First-principles data

AuAlTe2 (space group I-42d), temperature: 300, grain: 20, mass of: Au, mass: 107.9
functional: Boltzmann equation in r2SCAN+rVV10, with Au's mass set to 107.9
mean phonon Γ/ω at 300 K (r2SCAN BTE, atomic mass of one species altered): 12.99 %

Cs4PaO5 (space group I4)
functional: DFT (r2SCAN)
shear modulus G: 11 GPa
E-modulus: 29 GPa

Pt3Te2 (space group Cmcm)
functional: r2SCAN+rVV10
shear modulus G: 17 GPa
E-modulus: 50 GPa

trigonal iridium ditelluride (space group P-3m1)
functional: rev-vdW-DF2
D<sub>calc</sub>: 10.08 g/cc
energy relative to the most stable decomposition products: 25 meV atom⁻¹
density of states at the Fermi energy: 0.61 per eV per atom
observed: density = 10.3 g/cm³ (X-ray density)

CdTe (space group F-43m), temperature: 300
functional: Boltzmann equation in PET-MAD, on a structure that the potential relaxed and DFT didn't
MLIP-BTE ratio of four-phonon to total scattering for heat-conducting modes at T = 300 K: 33.7 %
MLIP-BTE mean free path Λ<sub>50</sub> at 50% thermal conductivity accumulation at 300 K: 181.2 nm
phonon thermal conductivity along a at 300 K from the BTE with MLIP force constants: 5.75 W/(m·K)
MLIP-BTE κ<sub>l</sub> ∥ b at 300 K: 5.75 W/(m·K)
κ<sub>L</sub> along c at 300 K (MLIP-BTE): 5.75 W/(m·K)
observed: thermal conductivity = 0.06 W/(cm K) (300 K), thermal conductivity = 7.5 W/(m K) (300 K)

rhombohedral NbSr<sub>3</sub>NaO<sub>6</sub> (space group R-3c)
functional: r2SCAN+rVV10
D<sub>calc</sub>: 4.99 g/cc
energy relative to the most stable decomposition products: -39 meV atom⁻¹
cohesion energy: 5.84 eV/atom

cubic CrIn<sub>3</sub>O<sub>6</sub> (space group Ia-3)
functional: r2SCAN+U
magnetization M: 0.0 Bohr magnetons per atom

rock-salt vanadium carbide (100)
functional: DFT (r2SCAN)
specific surface energy: 1.3 J m-2
observed: VC (Fm-3m): mean surface energy = 1.35 J/m²

orthorhombic Gd<sub>2</sub>OSe<sub>2</sub> (space group Pnma)
functional: DFT (r2SCAN)
magnetization M: 0.0 Bohr magnetons per atom

rhombohedral InCdSbTe (10-14) (space group R3m)
functional: r2SCAN+rVV10
specific surface energy: 0.6 J m-2

Ruddlesden–Popper Sn<sub>2</sub>Sr<sub>3</sub>O<sub>7</sub> (space group Cmc2<sub>1</sub>), temperature: 300
functional: DFT (r2SCAN)
r2SCAN Boltzmann-transport lattice thermal conductivity κ<sub>l</sub> along the best-conducting direction at 300 K: 2.88 W/(m·K)
isotope-pure κ<sub>ph</sub> at T = 300 K, averaged over directions (BTE, r2SCAN): 2.55 W/(m·K)
Γ<sub>4ph</sub>/Γ<sub>total</sub> of heat-carrying phonons at 300 K (r2SCAN, BTE): 13.0 %
cutoff MFP giving half of the total lattice thermal conductivity at 300 K by the BTE with the r2SCAN meta-GGA: 30.1 nm
lattice thermal conductivity along the a axis at 300 K from the Boltzmann transport equation with r2SCAN: 2.15 W/(m·K)
r2SCAN lattice thermal conductivity κ<sub>L</sub> in the b direction at 300 K from the phonon Boltzmann equation: 2.59 W/(m·K)

monoclinic ScMnBi<sub>2</sub>O<sub>6</sub> (space group P2<sub>1</sub>/c)
functional: DFT (r2SCAN)
formation energy from the elements: -2.1 eV/atom

tetragonal IrFeO<sub>4</sub> (space group I4<sub>1</sub>md)
functional: hybrid DFT (HSE06)
HSE06 maximum zone-center phonon frequency without the non-analytical term correction: 781 cm-1

stannite-type GaZn<sub>2</sub>CuS<sub>4</sub>
functional: hybrid DFT (HSE06)
electron Fermi-surface complexity factor calculated with the HSE06 hybrid functional: 1
minimum eigenvalue of the electron effective mass tensor at the HSE06 level: 0.21 m0
HSE06 conduction-band effective mass in the heavy-mass direction: 0.21 m0
minimum vertical separation between the two lowest conduction bands near the CBM (HSE06): 0.91 eV
assured HSE06 conduction-band complexity factor: 1
assured electron density-of-states effective mass (HSE06): 0.20 m0

orthorhombic Sc<sub>4</sub>PSe<sub>3</sub> (space group Cmmm)
functional: DFT-PBEsol
shear modulus G: 53 GPa
E-modulus: 134 GPa

trigonal W<sub>2</sub>InRbO<sub>8</sub> (space group P-3m1)
functional: DFT (r2SCAN)
D<sub>calc</sub>: 5.10 g/cc
energy relative to the most stable decomposition products: 18 meV atom⁻¹
cohesion energy: 5.73 eV/atom

cubic NiMg<sub>3</sub>O<sub>4</sub> (space group Pm-3m)
functional: Boltzmann equation in the hybrid HSE06
coherence (tunnelling) conductivity normalised to total κ<sub>L</sub> at 300 K (HSE06 + BTE): 2.00 %
HSE06 average phonon linewidth-to-frequency ratio at 300 K: 0.9 %

tetragonal Pt<sub>9</sub>Mn<sub>7</sub> (space group I4/mmm)
functional: DFT (r2SCAN)
bulk modulus: 189 GPa

monoclinic P<sub>2</sub>Te<sub>3</sub>O<sub>11</sub> (space group P2<sub>1</sub>/c)
functional: r2SCANh
high-frequency relative permittivity: 3.58
lowest Γ-point optical vibrational wavenumber: 48 cm-1
highest zone-centre phonon wavenumber with the longitudinal-optical (LO) correction: 1196 cm-1

orthorhombic MnCrB<sub>3</sub> (space group Cmcm)
functional: DFT (r2SCAN)
bulk modulus: 188 GPa

rhombohedral Ni<sub>9</sub>Mg<sub>2</sub>La (space group R-3m)
functional: r2SCAN, for the best-conducting or the mean polarisation
energy of the lowest-lying plasmon mode for the most conducting or the mean polarization: 11.54 eV

cubic Co<sub>4</sub>VTa (100) (space group F-43m)
functional: DFT (r2SCAN)
work function: 4.1 eV

orthorhombic BaP<sub>4</sub>Te<sub>2</sub> (100) (space group Pnma)
functional: r2SCAN+rVV10
specific surface energy: 0.4 J m-2

rhombohedral IrNiSr<sub>3</sub>O<sub>6</sub> (space group R-3c)
functional: DFT (r2SCAN)
remark: the magnetic order is undecided
maximum atomic magnetic moment μ<sub>max</sub>: 1.62 Bohr magnetons
volume magnetization μ<sub>0M</sub>: 0.00 T
observed: ordered moment = 1.5 μB (rhombohedral chain structure (K4CdCl6-type), for Ni, 2 K, neutron powder diffraction)

hexagonal Be<sub>2</sub>Co<sub>3</sub>Lu (0001) (space group P6/mmm)
functional: DFT-PBEsol
specific surface energy: 2.5 J m-2

tetragonal NiNb<sub>4</sub>Si (201) (space group P4/mcc), NSP calculation
functional: DFT (r2SCAN)
specific surface energy: 2.7 J m-2

Cu2SiTe3 (space group Cc), gap: own, wavelength: 589, thickness: 500
functional: r2SCAN with independent particles and r2SCANh's gap, at long wavelengths
independent-particle refractive index in the long-wavelength limit: 3.484
static birefringence Δn (IPA): 0.244

orthorhombic RuNbB (space group Pmma)
functional: DFT (r2SCAN)
energy width of the hyperbolic regime: 0.00 eV
C*: 1
CIELAB L*: 80.4
redness (a*): 1
b* color value (+ yellow, − blue): 0.0
ratio of the two largest principal plasma energies (smaller/larger): 0.54

orthorhombic scandium vanadate (010) (space group Cmcm)
functional: DFT (r2SCAN)
specific surface energy: 0.8 J m-2

tetragonal In<sub>4</sub>Mg<sub>4</sub>Sr<sub>5</sub> (space group I4/m)
functional: DFT (r2SCAN)
formation energy from the elements: -0.4 eV/atom

HgIn2Ga2As4S (space group R3m)
functional: r2SCAN+rVV10
bulk modulus: 64 GPa

cubic Rh<sub>3</sub>Cr (space group Pm-3m)
functional: DFT (r2SCAN)
magnetization M: 0.0 Bohr magnetons per atom